Benchmark for NiAs-type CoS (P63/mmc)

Formation energy
- calculated, LDA: -0.564 eV/atom
- calculated, SevenNet-0 (machine-learned potential): -0.31 eV/atom
- calculated, mBEEF: -0.306 eV/atom
- calculated, r²SCAN: -0.371 eV/atom
- calculated, HSE: -0.255 eV/atom
- calculated, TPSS: -0.256 eV/atom
- calculated, RPA@r2SCAN: -0.355 eV/atom
- calculated, GGA-PBEsol: -0.425 eV/atom
- calculated, PET-OMat-S (machine-learned potential): -0.303 eV/atom
- calculated, GGA-PBE: -0.277 eV/atom
- calculated, r2SCAN+rVV10: -0.401 eV/atom
- experiment: -82.8 kJ/mol, or -0.429 eV/atom (formation enthalpy)
- experiment: -20 kcal/mol, or -0.434 eV/atom (formation enthalpy, NiAs type)
- experiment: -19.3 kcal/mol, or -0.418 eV/atom (formation enthalpy, 298 K)
- experiment: -80.8 kJ/mol, or -0.419 eV/atom (formation enthalpy, 298 K)

Density
- calculated, GGA-PBEsol: 6.351 g/cm³
- calculated, r²SCAN: 5.78 g/cm³
- calculated, GGA-PBE: 6.07 g/cm³
- calculated, r2SCAN+rVV10: 5.85 g/cm³
- experiment: 5.95 g/cm³
- experiment: 5.45 g/cm³ (sulfur-rich CoS1+x, x = 0.04-0.13)

Volume
- calculated, GGA-PBEsol: 11.89 Å³/atom
- calculated, mBEEF: 12.29 Å³/atom
- calculated, SevenNet-0 (machine-learned potential): 12.51 Å³/atom
- calculated, HSE03: 12.27 Å³/atom
- calculated, GGA-PBE: 12.45 Å³/atom
- calculated, revTPSS: 12.13 Å³/atom
- calculated, r²SCAN: 12.33 Å³/atom
- calculated, LDA: 11.65 Å³/atom
- calculated, PET-OMAD-S (machine-learned potential): 11.86 Å³/atom
- calculated, r2SCAN+rVV10: 12.21 Å³/atom
- calculated, PET-OMat-S (machine-learned potential): 12.54 Å³/atom
- calculated, TPSS: 12.39 Å³/atom
- calculated, HSE: 12.23 Å³/atom
- calculated, MACE-MPA-0 (machine-learned potential): 12.33 Å³/atom
- experiment: 12.66 Å³/atom (diffraction)